With HSE06, we obtain for Co3InC in Pm-3m a theoretical bandgap of 0.0 eV.
With AM05, we obtain for lanthanum fluoride sulfide in P6$_{3}$/mmc, no. 194 a theoretical bandgap of 1.7 eV. Measurements on LaSF (tetragonal, PbFCl type, P4/nmm) find an optical gap of 3.0 eV (diffuse reflectance).
Calculations on zinc silicon diphosphide in P-4m2, no. 115 with r²SCAN+SOC yield a theoretical bandgap of 1.0 eV. When ZnSiP2 (I-42d) is measured, the band gap is 2.07 eV (experimental pseudodirect gap quoted from Landolt-Börnstein).
Calculations on ordered Al$_{0.5}$In$_{0.5}$Se in P4/mmm, no. 123 with r²SCAN+SOC yield a theoretical bandgap of 0.0 eV.
Calculations on AgGa$_{5}$Te$_{8}$ (silver gallium telluride) in P-42m, no. 111 with HSE06 yield a theoretical bandgap of 1.0 eV.
Calculations on Cd2HgMgS4 in Pmm2 with evGW0@r²SCAN yield a theoretical bandgap of 2.1 eV.
With LDA+SOC, we obtain for LaCu4Ag2 in I4/mmm a theoretical bandgap of 0.0 eV.
Calculations on ordered Ga$_{0.4}$Al$_{0.6}$N in Imm2, no. 44 (pressure: 5 GPa) with HSE06 yield a theoretical bandgap of 4.5 eV. When Ga0.4Al0.6N (alloy, P63mc) is measured, the band gap is 5.0 eV (film, 10 K, band-edge photoluminescence peak).
Calculations on ScGaAl$_{2}$N$_{4}$ (scandium gallium aluminum nitride) in Pmm2, no. 25 with LDA yield a theoretical bandgap of 2.6 eV.
With HSE06+D3, we obtain for ordered BBr$_{0.5}$I$_{2.5}$ in Pm, no. 6 a theoretical bandgap of 3.7 eV.
Calculations on luzonite-type In$_{0.25}$Ga$_{0.75}$N (under uniaxial strain of -1% in the [110] direction) with PBEsol yield a theoretical bandgap of 1.0 eV. As measured, In0.25Ga0.75N (alloy, P63mc) has a band gap of 2.55 eV (film, 105 nm, 295 K, optical transmission).
With HSE06, we obtain for hexagonal lanthanum(III) oxide in P-3m1, no. 164 (under uniaxial strain of +1% in the [1-100] direction) a theoretical bandgap of 5.2 eV. In the lab, unstrained La2O3 (P-3m1) shows a band gap of 5.4 eV.
Calculations on the Mg-Y-Ni compound MgYNi$_{4}$ in F-43m, no. 216 with mBEEF yield a theoretical bandgap of 0.0 eV.
Calculations on Cs2CaCd2S4 in C2/m (+1.2% uniaxial strain along [100]) with HISS+SOC yield a theoretical bandgap of 3.5 eV.
With HSE06, we obtain for Sc$_{2}$InAlN$_{4}$ (scandium indium aluminum nitride) in P3m1, no. 156 a theoretical bandgap of 2.8 eV.
With r²SCAN+rVV10, we obtain for the Fe-Pt-Co compound Fe$_{2}$Pt$_{3}$Co in C2/m, no. 12 a theoretical bandgap of 0.0 eV.